formula & symmetry & system & experiment & functional & result \\
\hline
Sc3GeSe2 & Immm & -1.5% uniaxial strain along [100] & - & HSE12 & lowest ω$_{opt}$(Γ) (< 0 if imaginary) 110.0 1/cm \\
cadmoselite (cadmium selenide) & - & (10$\bar{1}$0) biaxial strain, ε = +1% & CdSe (P63mc): band gap 1.75 eV (n-type) & r2SCAN & calculated minimum vertical band gap 1.008 eV \\
chalcopyrite AgInS2 & I-42d & +1.5% shear strain between [100] and [001] & unstrained AgInS2 (I-42d): band gap 1.87 eV (300 K) & PBEsol & calculated energy band gap 0.25 eV \\
RbGaC2O6 & R-3 & - & - & PBEsol & V/N 12.7 Å³/atom \\
Ge$_{2}$Si & No. 44 & - & - & PBEsol & largest Ge–ligand distance in the first coordination shell 2.455 Å \\
Ir2RhP3I5Cl & Cm & - & - & r²SCAN+D3(BJ) & V/N 24.9 Å³/atom \\
Zr$_{2}$Al & No. 139 & - & Zr2Al (phase not stated): resistivity 80 μΩ cm (293 K) & PBEsol & ρ(300 K) 30.9 uOhm cm \\
PbSc$_{2}$SnO$_{6}$ & No. 146 & - & - & B1WC & V/N 12.8 Å³/atom \\
InGaAlP3 & P3m1 & - & - & PBEsol & formation energy -0.37 eV atom⁻¹ \\
ordered SnSe$_{0.6}$Te$_{0.4}$ & No. 12 & - & - & r2SCAN & Sn-site bond length averaged over the 6 nearest neighbours 3.084 Å \\
gold(I) bromide (AuBr) & No. 12 & using the AuI cell parameters & - & rev-vdW-DF2 & calculated minimum vertical band gap 0.730 eV \\
L10 TaIr & - & - & - & PBEsol & single-crystal elastic constant C13 223.0 GPa; single-crystal elastic constant C33 497.4 GPa; single-crystal elastic constant C44 150.6 GPa; direction-averaged ω$_{p}$ 7.686 eV; ab-plane unscreened plasma frequency 7.707 eV; intraband plasma frequency ω$_{p}$ (E ∥ c) 7.644 eV \\